Computed values

Crystal & Symmetry & System & Method & Remark & Result & experiment \\
\hline
Cs$_2$NaIrF$_6$ & Fm$\bar{3}$m & - & PBEsol & - & wavenumber of the lowest-lying optical phonon at the Brillouin zone centre (negative if imaginary) 69.09 cm⁻¹; directionally averaged lattice thermal conductivity κ$_L$ at 300 K 1.314 W/m-K; direction-averaged lattice contribution to the thermal conductivity at 300 K with every element isotopically pure 1.314 W/m-K & - \\
Ca$_2$Au & Cmce & +1% uniaxial strain along [100], other dimensions held & HISS & without LO-TO splitting & highest Γ-point phonon frequency 173 cm⁻¹ & - \\
ZrPd$_3$ & Pm$\bar{3}$m & - & revTPSS & - & E$_{form}$ -0.8 eV per atom & ZrPd3 (P63/mmc): formation enthalpy -338 kJ/mol \\
BaAl2Te2Se2 & Pnc2 & - & r2SCAN & - & density 4.382 g/cm3; average nearest-neighbour interatomic distance 2.622 angstrom; unit cell dimension a 6.440 angstrom; lattice parameter b 8.472 angstrom; cell parameter along the c axis 8.396 angstrom; ⟨d⟩ from the Ba site to its 8 NNs 3.550 angstrom & - \\
L12 AuNi$_3$ & - & - & r²SCAN+SOC & - & net magnetization 0.5 μB/atom & Ni0.75Au0.25 (alloy, Fm-3m): saturation moment per atom 0.32 μB (quenched solid solution, from saturation magnetisation extrapolated to 0 K) \\
TeSe$_2$ & C2/m & -4.5% biaxial strain in the (100) plane, other dimensions held & rev-vdW-DF2 & - & average nearest-neighbour interatomic distance 2.537 angstrom; shortest Se–neighbor distance in the first coordination shell 2.408 angstrom; maximum distance from Se to its first-shell neighbors 2.408 angstrom & - \\
PdNiCuSi & I$\bar{4}$m2 & - & HSE06 & - & calculated E$_{gap}$ 0.0 eV & - \\
full-Heusler FeCo$_2$Ga & - & +2.4% biaxial strain in the (001) plane & HSE06 & - & electronic density of states near the Fermi level (within about 0.2 eV) 0.596 states/eV per atom; degree of spin polarisation around E$_F$ -59.82 %; largest single-site spin moment (m$_{max}$) 3.271 Bohr magnetons; strain energy per atom 8.800 meV per atom; average in-plane stress (σ$_{xx}$ + σ$_{yy}$)/2 (tensile > 0) 5.342 GPa & - \\
Ge$_2$Sn$_2$S$_3$Se & R3m & - & MS-PBEl & - & calculated smallest valence-to-conduction band gap at the same k-point 0.350 eV & - \\
Ag$_2$LaSi$_2$ & P4/mmm & - & WC & - & calculated E$_{gap}$ 0.0 eV & - \\
Fe$_5$Sn & P$\bar{3}$m1 & - & HSE06 & - & electronic density of states near the Fermi level (within about 0.2 eV) 0.232 states/eV per atom; degree of spin polarisation around E$_F$ 6.49 %; largest single-site spin moment (m$_{max}$) 3.092 Bohr magnetons & - \\
C$_2$SiGe$_3$ & Imm2 & - & r2SCAN & - & density 4.861 g/cm3; average nearest-neighbour interatomic distance 2.070 angstrom; unit cell dimension a 3.216 angstrom; lattice parameter b 3.751 angstrom; cell parameter along the c axis 15.29 angstrom; ⟨d⟩ from the C site to its 4 NNs 1.980 angstrom & - \\